WC run on CsK2MnS4 (I-42m) (remark: doubtful: it includes the strain energy of another functional's geometry) finished: heat of formation = -0.89 eV per atom
MACE-MPA-0+D3(BJ) (machine-learned potential) run on alpha-Bi2SeO5 (Aem2) finished: atomic volume = 16.1 Å³ per atom [measured: volume 15.91 Å³/atom (293 K, diffraction)]